As4BGa7Sb4 [P1] was studied in HSE, where its calculated max. energy gap near EF equals 0.547 eV and its calculated energy gap between occupied and unoccupied states equals 0.547 eV.
Within HSE, Cl5Fr2STa [I4mm] is found to have a calculated max. energy gap near EF of 3.473 eV and a calculated energy gap between occupied and unoccupied states of 3.473 eV.
As2Ga3P [C222_1] was studied in HSE, where its calculated max. energy gap near EF equals 1.824 eV and its calculated energy gap between occupied and unoccupied states equals 1.824 eV.
Co_{Fe} in CaFeGaO4 [Cmcm] (1 out of 6) was studied in HISS, where its calculated max. energy gap near EF equals 4.557 eV, its calculated energy gap between occupied and unoccupied states equals 4.557 eV, its total spin magnetic moment of the cell equals 1 μB and its maximum site-projected spin moment equals 4.023 μB.
Neutral V_{K} (6-fold site) in AsF6HK2 [P1] (30-atom simulation cell) was studied in DD-r2SCANH (remark: doubtful), where its calculated max. energy gap near EF equals 6.315 eV.
GeKLaSe4 [P2_1] was studied in HSE, where its calculated max. energy gap near EF equals 2.651 eV and its calculated energy gap between occupied and unoccupied states equals 2.651 eV.
Neutral V_{H} in AlH4Na [I4_1/a] (60-atom simulation cell) was studied in HSE, where its calculated max. energy gap near EF equals 2.462 eV, its calculated energy gap between occupied and unoccupied states equals 1.995 eV, its total spin magnetic moment of the cell equals 1 μB and its maximum site-projected spin moment equals 0.055 μB.
Pb_{In} in hexagonal InO3Y [P6_3cm] (1 out of 6) was studied in HSE12s (remark: doubtful: the cell isn't fully relaxed), where its calculated max. energy gap near EF equals 1.631 eV, its calculated energy gap between occupied and unoccupied states equals 0.743 eV, its total spin magnetic moment of the cell equals 1 μB and its maximum site-projected spin moment equals 0.226 μB. Experimentally, undoped InO3Y (P63cm) has a band gap of 3.8 eV (powder, diffuse reflectance edge).